Benchmark for Na4SnO4 (P-1)

Volume
- calculated, PBE: 15.57 Å³/atom
- calculated, PBE0: 14.97 Å³/atom
- calculated, the RPA on the volume (on PBEsol's orbitals): 14.99 Å³/atom
- calculated, PET-MAD-S 1.6+D3(BJ) (machine-learned potential): 14.52 Å³/atom
- calculated, r²SCAN: 14.84 Å³/atom
- calculated, r2SCANh: 14.72 Å³/atom
- calculated, MACE-MPA-0 (machine-learned potential): 15.62 Å³/atom
- calculated, PET-OMAD-S (machine-learned potential): 15.07 Å³/atom
- calculated, PET-MAD-S 1.6 (machine-learned potential): 14.82 Å³/atom
- calculated, r2SCAN+rVV10: 14.64 Å³/atom
- calculated, PBEsol: 14.97 Å³/atom
- measured: 15.05 Å³/atom (293 K, diffraction)